Computed values

formula, symmetry, system, functional, remark, result, expt.
Fe3Ce2LaGe9, Fmm2, -, DFT (PBEsol), -, V/N 17.8 Å3/atom, -
Ni7Pd9, I4/mmm, -, hybrid DFT (HSE06), doubtful: a reported test of magnetic order or of stability may not show what is said of it, net magnetization 0.15 μ_B/atom, -
InSnSb, R3m, -, hybrid DFT (HSE06), -, calculated E_gap 0.00 eV, -
K3AsP2, C2/c, -, DFT (LDA), -, calculated E_gap 0.49 eV, -
MgZnO2, P3m1, -1.5% uniaxial strain along [11-20], DFT (PBEsol), -, V/N 11.8 Å3/atom, -
Sn2PdSc, P4/nmm, -, DFT (r2SCAN), -, E_form -0.60 eV atom⁻¹, -
C6H18Br2N2Pd, C2/m, on the lattice of C6H18Cl2N2Pd, DFT (PBEsol), -, calculated E_gap 1.85 eV, -
CBr4N2S3, Pna21, at 2 GPa, HISS, -, "calculated direct gap Eg,dir 2.475 eV; hole effective mass mh* harmonically averaged over directions 2.018 m_e", -
AlCo7, Fm-3m, (001) plane strained biaxially by +0.8%, SevenNet-l3i5 (machine-learned potential), -, V/N 11.1 Å3/atom, -
C18H10Cl2O2S2, P-1, +1.5% uniaxial strain along [100], DD-PBE0, -, calculated E_gap 2.95 eV, "unstrained C18H10Cl2O2S2 (P-1): optical gap 2.08 eV (295 K, optical spectroscopy)"
scandium sesquiselenide (Sc2Se3), Fddd, "under uniaxial strain of +3% in the [001] direction, other dimensions fixed", BEEF-vdW, -, hole effective mass mh* harmonically averaged over directions 0.373 m_e; ΔE vs. the undeformed cell 5.823 meV/atom; uniaxial stress (tension positive) 2.511 GPa, -
Ta2PtTe6, C2/m, -, DFT (LDA), -, calculated E_gap 0.00 eV, -
TiGe2SiO8, Cmmm, -, DFT (r2SCAN), -, hole effective mass mh* harmonically averaged over directions 1.523 m_e, -
CuSiNS, R3m, -, DFT (r2SCAN), -, 589 nm reflectivity 36.78 %; refractive index at 589 nm 3.229; optical extinction coefficient at a wavelength of 589 nm 1.595; refractive index at 193 nm 1.644; optical extinction coefficient at a wavelength of 193 nm 1.229, -
SiS2, Pa-3, -, HSE12s, doubtful: it includes the strain energy of another functional's geometry, ΔE relative to P6322 314.1 meV/atom, -
Bi4MgPd3Sr2, P-4m2, -, DFT (r2SCAN), -, E_form -0.64 eV atom⁻¹, -
CoBaC2O6, R-3m, antiferromagnetic order between adjacent (10-10) planes, DFT (r2SCAN), -, largest single-site spin moment (m_max) 2.656 μB; relative energy (reference: run with ferromagnetic initial moments) -380.1 meV per Co atom, -
GaCo3Mn5Nb3, P3m1, -, DFT (PBEsol), -, E_form -0.23 eV atom⁻¹, -
CaK2Se2, P-3m1, +1.6% biaxial strain in the (10-10) plane, GLLB-SC, doubtful, hole effective mass mh* harmonically averaged over directions 3.239 m_e, -
LaAg3Sb2, P-3m1, -, SOGGA, -, elastic modulus C11 157.6 GPa; elastic modulus C12 64.65 GPa; elastic modulus C13 49.62 GPa; elastic modulus C33 106.1 GPa; elastic modulus C44 12.01 GPa, -
YIrInGa4, P4/mmm, -, SG4, doubtful: it includes the strain energy of another functional's geometry, E_form -0.56 eV atom⁻¹, -
GaHgC4N4S4, I-4, -, DFT (r2SCAN), -, density of states within about 0.4 eV of the Fermi energy 0.195 states/eV per atom, -
Ni3Ir3Ge2Si2, Cm, -, PET-OMat-S (machine-learned potential), -, E_form -0.30 eV atom⁻¹, -
C4H4TlI3N2, P-1, -1.5% [010] uniaxial strain, rVV10, -, V/N 20.0 Å3/atom, -